Simulation summary

WSSe (Pm), +1.5% uniaxial strain along [001]
functional: rev-vdW-DF2
hole effective mass m_h* harmonically averaged over directions: 0.848 m_e
strain energy: 0.469 meV per atom
applied uniaxial stress (σ > 0 for tension): 0.641 GPa

Ag3AuS2 (R32)
functional: r2SCAN
elastic stiffness coefficient c13: 35.08 GPa
elastic stiffness coefficient c33: 59.47 GPa
elastic stiffness coefficient c44: 1.84 GPa
Poisson's ratio ν_H in the Hill approximation: 0.449

Hg2ZnSeTe2 (P3m1)
functional: vdW-DF
remark: without LO-TO splitting
ω_max(Γ): 168 cm⁻¹

LuWN3 (C2/m)
functional: HSE06
formation energy from the elements: -0.98 eV per atom

Zr3Ge4 (Cmcm)
functional: optB88-vdW
remark: doubtful: it includes the strain energy of another functional's geometry
formation energy from the elements: -0.61 eV per atom

TlAuSe (Cmcm)
functional: BEEF-vdW
formation energy from the elements: -0.29 eV per atom

Cu8GaGe2 (Immm)
functional: r2SCAN
compression modulus: 130 GPa

CoNi2Al (P4/mmm)
functional: AM05
remark: doubtful: it includes the strain energy of another functional's geometry
formation energy from the elements: -0.34 eV per atom

NbW5Mo (Fmm2), +2% biaxial strain in the (010) plane
functional: PET-OMat-S (machine-learned potential)
cell volume per atom: 16.7 Å3/atom

Zr2Nb2CN (P3m1)
functional: MS1
formation energy from the elements: -0.78 eV per atom

Mg3Y3Au2Cu (P-62m), under biaxial strain of -2.4% in the (11-20) plane
functional: r2SCAN
cell volume per atom: 21.7 Å3/atom

cubic TiLaO3 (Pm-3m)
functional: r2SCAN
mass per unit volume: 6.394 g/cm³
mean nearest-neighbor separation: 2.131 Å
lattice constant a: 3.936 Å
average of the 12 shortest interatomic distances from the La site: 2.783 Å
experimental value: a = 3.92 Å (diffraction)

Mg3Y2CuAu (C2), ordered C2 structure
functional: optB88-vdW
average DOS within approximately ±0.4 eV of the Fermi level: 0.619 states/eV per atom

Ta2VFe3 (R-3m)
functional: vdW-DF2
cell volume per atom: 14.1 Å3/atom

UAsTe (P4/nmm), under biaxial strain of +1.5% in the (001) plane
functional: PBEsol
lowest optical phonon frequency at Γ (imaginary shown as negative): 51.68 cm⁻¹

Sr3NbN3 (Cmcm), in the unit cell of Ca3NbN3
functional: TASK
electron band mass: 0.74 m_e

LiCdI3 (C2/m)
functional: r2SCAN+rVV10
hole effective mass m_h* harmonically averaged over directions: 0.816 m_e

Rb2AgYF6 (Fm-3m), on the lattice of Rb2KYF6
functional: HSE06
energy at which optical absorption first reaches 10 per micrometre: 7.704 eV
reflectivity at 589 nm: 2.943 %
real part of the complex refractive index at 589 nm: 1.414
k at 589 nm: 0.000
real part of the complex refractive index at 193 nm: 1.509
k at 193 nm: 0.019

Fe2Pd9Bi (I4/mmm), I4/mmm order with 56% unlike pairs
functional: r2SCAN
magnetic moment: 0.76 μB per atom

L21 MnRh2Si
functional: OFR2
magnetic moment: 1.20 μB per atom

TaCoNi2 (P4/mmm)
functional: HSE12s
elastic stiffness coefficient c33: 411.3 GPa
elastic stiffness coefficient c44: 140.9 GPa
Poisson's ratio ν_H in the Hill approximation: 0.294
aggregate compressional wave velocity V_P: 5.766 km s⁻¹
aggregate shear-wave velocity V_S: 3.117 km s⁻¹
θ_D from the mean sound velocity: 457.3 K

Fe7Co5PdNi (P4mm)
functional: EAM (force field)
remark: doubtful: it relaxed to a cell whose proportions differ from the given one's by over 8%; without LO-TO splitting
ω_max(Γ): 284 cm⁻¹

Ta2WMo6 (C2/m)
functional: r2SCAN
formation energy from the elements: -0.10 eV per atom

W2IrCo2Si4 (P3m1)
functional: PET-OMat-S (machine-learned potential)
formation energy from the elements: -0.21 eV per atom

C14H12Ag2F6N4O4 (P-1)
functional: HSE06+D3(BJ)
remark: doubtful
electron band mass: 4.01 m_e

PbHg3Te4 (P-43m)
functional: PBEsol
aggregate compressional wave velocity V_P: 2.408 km s⁻¹
aggregate shear-wave velocity V_S: 0.750 km s⁻¹
θ_D from the mean sound velocity: 75.98 K
hole effective mass m_h* harmonically averaged over directions: 0.930 m_e

CsCdBiBr6 (P312)
functional: LDA
cell volume per atom: 37.6 Å3/atom

TaIr5 (C2/m)
functional: LDA
remark: without LO-TO splitting
ω_max(Γ): 185 cm⁻¹

Cu5Co7 (P3m1)
functional: HSE06
remark: doubtful: it includes the strain energy of another functional's geometry
formation energy from the elements: 0.08 eV per atom

tantalum dioxide (I41/a)
functional: PBEsol
hole effective mass m_h* harmonically averaged over directions: 1.611 m_e
highest zone-center phonon frequency of the computed cell: 768.1 cm⁻¹

C46H54Si2 (P-1)
functional: vdW-DF-C09
remark: doubtful: the cell isn't fully relaxed
hole effective mass m_h* harmonically averaged over directions: 1.170 m_e

3R-tantalum carbosulfide
functional: HSE06+D3(BJ)
cell volume per atom: 15.0 Å3/atom